Calculated properties

NbW2 [#139] (+1.6% biaxial strain in the (001) plane, other dimensions held) was studied in PBEsol, where its DOS within ~0.2 eV of EF equals 0.432 states/eV per atom.
Within PBE, W3GeSi5 [#42] (at 8 GPa) is found to have an atomic volume of 13 Å³/atom.
Within revTPSS, Cu2GaAlO4 [P-3m1] (+1% uniaxial strain along [11-20], other dimensions held) is found to have a computed Eg^dir of 2.142 eV.
Within PBEsol, a sheet of VNbSe4 is found to have a DOS within ~0.2 eV of EF of 0.712 states/eV per atom, a spin polarization near EF of -1.30 % and a largest single-site spin moment (m_max) of 0.713 μ_B.
Within PBE, α-Ti [#194] is found to have a frequency of the lowest Γ-point optical mode (negative values denote imaginary frequencies) of 132.3 cm^-1.
Within HSE06@PBE, ordered Mg0.25Zn0.75O [#156] is found to have a computed band gap Eg of 3.0 eV. As measured, Mg0.25Zn0.75O (alloy, P63mc) has a band gap of 3.83 eV (film, optical absorption).
Within PBE+rVV10L, a sheet of Bi2Te2Se is found to have an ionization potential (IP) of 5.5 eV.
Within RPBE, SrNi2As2 [I4/mmm] (+1% biaxial strain in the (001) plane) is found to have a computed band gap Eg of 0.0 eV. In experiments on unstrained SrNi2As2 (I4/mmm), the band gap is 0 eV (a metal, no gap).
Ni3Au3Sn2 [#25] was studied in MACE-MPA-0 (machine-learned potential), where its frequency of the lowest Γ-point optical mode (negative values denote imaginary frequencies) equals 22.25 cm^-1.
Within r2SCAN, CoNi2Cu3Sn2 [#6] is found to have a computed band gap Eg of 0.0 eV.
Within CHGNet 0.3.0 (machine-learned potential), ordered Zr0.5Ti0.5O2 [#11] (at 6 GPa) (remark: doubtful: the cell's symmetry or starting geometry may have kept it from a lower structure) is found to have an atomic volume of 11 Å³/atom.
Li2NbBiO6 [#146] (+2% uniaxial strain along [0001]) was studied in PBE, where its reciprocal of the direction-averaged inverse hole effective mass equals 1.946 m0, its E_strain equals 1.331 meV per atom and its uniaxial tensile stress (negative in compression) equals 1.685 GPa.
Na2LiCr6O13 [C2/m] was studied in PBE+U, where its cell parameter a equals 14.68 Å, its unit cell dimension b equals 3.720 Å, its lattice constant c equals 9.346 Å and its angle between the a and c axes of the conventional cell equals 101.3 deg.
Within PBEsol, W4GaAlC2 [#187] (+1% uniaxial strain along [0001]) is found to have an average lateral strain of -0.453 %.
Ge2Ga2Te5 [#164] (+1% biaxial strain in the (0001) plane) was studied in rev-vdW-DF2, where its atomic volume equals 27 Å³/atom.
ordered PbSe0.5Te0.5 [#26] was studied in PBEsol, where its atomic volume equals 31 Å³/atom.
RbZn2BO3F2 [#155] was studied in AM05, where its atomic volume equals 17 Å³/atom.
Within PET-MAD-S 1.6 (machine-learned potential), GaVS4 [#65] (remark: without LO-TO splitting) is found to have a top zone-centre optical mode of 405 cm^-1.
NiCdCuAl [F-43m] was studied in MACE-MPA-0 (machine-learned potential), where its elastic stiffness c11 equals 90.45 GPa, its elastic stiffness c12 equals 117.2 GPa and its elastic stiffness c44 equals 49.85 GPa.
In2Ag4Cl5Br [#156] (+2% biaxial strain in the (10-10) plane) was studied in PBE, where its atomic volume equals 33 Å³/atom.
NbWSe4 [#65] was studied in PBEsol, where its DOS within ~0.2 eV of EF equals 0.689 states/eV per atom.
Within PBE, Pb5SSe4 [I4/mmm] is found to have an atomic volume of 30 Å³/atom.
Ta2TiMoC2 [#156] was studied in PET-OMAD-S (machine-learned potential), where its bulk modulus B equals 216 GPa.
Within PBE, B2 MnZn (remark: not the ground state) is found to have a total magnetic moment per atom of 1.5 Bohr magnetons per atom.